SevenNet-0 (machine-learned potential) predicts that Nb3Co8 (space group C2/m) has a shear modulus (Hill average) of 47.26 GPa and a Young's modulus (Hill average) of 131.4 GPa.
r²SCAN gives galena (lead(II) sulfide) (space group Fm-3m) a shear modulus (Hill average) of 32.88 GPa, a Young's modulus (Hill average) of 83.39 GPa, an elastic constant C11 of 142.9 GPa, an elastic constant C12 of 18.40 GPa, an elastic constant C44 of 20.82 GPa and a Poisson's ratio (Hill average) of 0.268. Experimentally, it has a shear modulus of 31.9 GPa (295 K, Voigt-Reuss-Hill average of measured elastic constants), a Young's modulus of 70.2 GPa (rock salt, ultrasonic sound velocity), a C11 of 127 GPa (rock salt, 300 K), a C12 of 29.8 GPa (300 K), a C44 of 23 GPa (300 K) and a Poisson's ratio of 0.28 (300 K, ultrasonic pulse-echo).
MACE-MPA-0 (machine-learned potential) gives monoclinic yttrium niobate (space group P2/c) a shear modulus (Hill average) of 59.64 GPa, a Young's modulus (Hill average) of 157.0 GPa, a Poisson's ratio (Hill average) of 0.317, a longitudinal speed of sound in a polycrystal of 6.447 km/s, a transverse speed of sound in a polycrystal of 3.341 km/s and an elastic Debye temperature of 476.8 K.
MACE-MPA-0 (machine-learned potential) predicts that monoclinic Ti4CoIrNi2Si4 (space group Pm) has a shear modulus (Hill average) of 82.46 GPa, a Young's modulus (Hill average) of 213.2 GPa, a highest zone-centre vibration of the computed cell of 401.8 cm⁻¹ and an energy of mixing from Ti2IrNiSi2 and Ti2CoNiSi2 in the P21/m structure of 6.539 meV/atom.